DFT results

Within r2SCAN, a neutral Fe vacancy (site 2 of 3) in Hf2ZrFe9 (space group R-3m) (36-atom cell) is found to have a density of states within about 0.4 eV of the Fermi level of 0.572 states/eV per atom, a spin polarisation near the Fermi level of -21.20 %, a net spin moment of the cell of 50.06 μB and a largest spin moment on one atom of 2.459 μB. The (11-20) facet of Hf2CSe (space group R3m) (slab thickness = 6.8 Å) was studied in PBEsol, where its surface energy equals 2.3 J/m². Mn2FeB2 (manganese iron boride) (space group P4/mbm) was studied in SevenNet-l3i5 (machine-learned potential), where its volume equals 9 Å³ per atom. The (101) surface of MoSi2-type Ti2Pd (space group I4/mmm) (8.8 Å film) was studied in r2SCAN+SOC, where its work function equals 3.2 eV. Within WC, a neutral barium-site vacancy (V_{Ba}) in Ba-Ag-Al compound BaAgAl3 (space group I4mm) (25-atom simulation cell, with respect to the elemental phases) (remark: doubtful: it includes the strain energy of another functional's geometry) is found to have a formation energy of 3.4 eV. Measurements on undoped BeO (P63mc) find a band gap of 10.5 eV. Within DD-RSH-CAM, S substituting for O in BeO (space group F-43m) (1 in 27) is found to have a theoretical widest gap near the Fermi level of 9.025 eV and a theoretical gap between filled and empty levels of 9.025 eV. Within BEEF-vdW, BaAlInPo4 (space group I222) is found to have an electron effective mass of 0.24 electron masses. Within MACE-MPA-0 (machine-learned potential), the (11-20) facet of Hf-Ni-Cu-Al compound Hf2NiCu3Al2 (space group P3m1) (slab thickness = 10.4 Å) is found to have a surface energy of 1.7 J/m². In experiments on Mn2FeGa (tetragonal Heusler (D0_22-type), I4/mmm), the saturation moment per atom is 0.1775 μB (5 K, magnetometry). Within PBEsol+SOC, cubic Mn2FeGa (remark: doubtful) is found to have a magnetic moment of 0.3 μB per atom. A (110)-oriented film of Cs2TlMnCl6 (cesium thallium manganese chloride) (~8 Å thick, indexed on the ordered crystal's axes, outermost Cl replaced by F) was studied in LDA, where its largest spin moment on one atom equals 3.616 μB. Within MACE-MPA-0 (machine-learned potential), a neutral tantalum-site vacancy (V_{Ta}) in KBaTa2O6 (potassium barium tantalum oxide) (space group Fm-3m) (30-atom simulation cell, with respect to the elemental phases) is found to have a formation energy of 7.7 eV. BaAu2GeTe4 (space group I222) was studied in PBEsol (remark: doubtful: it relaxed to a cell whose proportions differ from the given one's by over 8%; without LO-TO splitting), where its highest zone-center phonon equals 216 cm⁻¹. The (10-10) facet of MoVC2 (molybdenum vanadium carbide) (space group P-3m1) (slab thickness = 12.4 Å) was studied in PET-OMat-S (machine-learned potential), where its surface energy equals 2.0 J/m². Within PET-OMAD-S (machine-learned potential), Y3PbGeSi2 (space group P-1) is found to have a formation energy of -0.7 eV per atom. Within r2SCAN, CrNi6Sb (chromium nickel antimonide) (space group P4/mmm) is found to have a density of states within about 0.4 eV of the Fermi level of 0.988 states/eV per atom, a spin polarisation near the Fermi level of 29.26 % and a largest spin moment on one atom of 2.596 μB. Within LDA, the (110) surface of RuCoGaGe (space group F-43m) (10.4 Å film) is found to have a theoretical band gap of 0.0 eV. Within PBEsol, Hf3ZrO8 (space group I-42m) is found to have a volume of 11 Å³ per atom. A neutral arsenic-on-scandium antisite defect (As_{Sc}) (next to 4 As and 2 Se) in Sc2AsSe (space group P4/mmm) (32-atom simulation cell, with respect to the elemental phases) was studied in PBEsol, where its formation energy equals 4.4 eV. Within SevenNet-l3i5 (machine-learned potential), Pt3Ag2Cu2 (space group P-1) is found to have a volume of 15 Å³ per atom. The (100) surface of SrInAlTe4 (space group P4/nbm) (12.4 Å film) was studied in HSE06, where its mean distance to the nearest neighbour equals 2.775 Å, its distance between the film's outermost nuclei equals 11.46 Å and its shortest distance between two atoms equals 2.623 Å. A cadmium dopant on a lithium site (Cd_{Li}) in Li2MnBr4 (lithium manganese bromide) (space group Cmmm) (1 in every 8 substituted) was studied in r2SCAN, where its largest spin moment on one atom equals 4.603 μB. Within HSE06, the (0001) facet of Ti-Nb-Pt compound Ti4Nb3Pt2 (space group P-3m1) (slab thickness = 8.4 Å) is found to have a density of states within about 0.2 eV of the Fermi level of 1.119 states/eV per atom. The (100) facet of TlSe-type In0.5Ga0.5Se (space group I4/mcm) (slab thickness = 4.0 Å) was studied in PBEsol, where its electron affinity equals 5.2 eV. ScBiSb2Se6 (space group Cm) was studied in r2SCAN+D3(BJ), where its electron effective mass equals 0.35 electron masses.